Computed values

Ce₂MnN₃ (Immm, #71) | r2SCAN+rVV10 | total magnetic moment per atom: 0.00 μB per atom
Hf8Ti24CuC20S16 (R3m) | DFT-r2SCAN | crystal density: 6.13 g/cm³ | energy relative to competing phases: 71 meV per atom | crystal binding energy relative to isolated atoms: 6.58 eV atom⁻¹ | total density of states (TDOS) at EF: 0.30 per eV per atom
Ba2AgP (Fm-3m), neutral Ag vacancy | r2SCAN+rVV10 | net moment change per monovacancy (ΔM_vac): 1 μ_B
LaHfN₂ (P6₃/mmc, #194) | DFT-r2SCAN | G: 88 GPa | tensile modulus: 227 GPa
PrNdF₆ (Pmc2₁, #26) | DFT-r2SCAN | crystal density: 6.09 g/cm³ | energy relative to competing phases: 4 meV per atom
Ag₃Au₈ (C2/m, #12) | DFT-r2SCAN | total magnetic moment per atom: 0.00 μB per atom
ordered NaMg₂In₀.₈Ga₀.₂Te₄ (P2₁, #4), (100) slab | r2SCAN+rVV10 | surface energy per unit area: 0.38 J/m2
CoNiAlSi₂ (P3m1, #156), (112̄0) slab | RPBE | H adsorption energy (RPBE): -0.19 eV
PbHfO₄ (P2₁2₁2, #18) | DFT-r2SCAN | enthalpy of formation: -2.35 eV atom⁻¹
V3Re4N6 (P-6m2) | DFT-r2SCAN | crystal density: 12.75 g/cm³ | energy relative to competing phases: 45 meV per atom | crystal binding energy relative to isolated atoms: 6.24 eV atom⁻¹ | total density of states (TDOS) at EF: 0.24 per eV per atom
cubic antiperovskite Sr₃BiN | r2SCAN+rVV10 | computed bandgap: 0.54 eV; vs experiment: band gap = 0.89 eV (powder, diffuse reflectance)
Hf6TiN8 (P-1), (212) surface | DFT-r2SCAN (remark: on (212), next to Hf and N) | r2SCAN H₂* dissociation barrier: 0.48 eV | r²SCAN barrier height Eb for dissociative chemisorption of gaseous H₂: 0.33 eV | H₂ dissociated-state energy with the fragments next to each other (r2SCAN meta-GGA): -0.26 eV | r2SCAN transition-state energy for H₂ dissociation: 0.33 eV
BaCuGa (I4₁md, #109) | DFT-r2SCAN | average volume per atom: 26.5 A^3/atom
SrNdON (P4/nmm), face: (0 0 1) | DFT-r2SCAN | contribution of {001} to the surface area of the equilibrium crystal shape (ECS): 33 %
K₂Sc₆Se₆S₃ (P2/m, #10), (103) slab | DFT-r2SCAN | surface energy per unit area: 0.49 J/m2
BaB₂O₄ (BBO) (R3̄, #148) | r2SCAN+rVV10 | G: 16 GPa | tensile modulus: 44 GPa; vs experiment: BaB2O4 (phase not stated): shear modulus = 11 GPa, Young's modulus = 30 GPa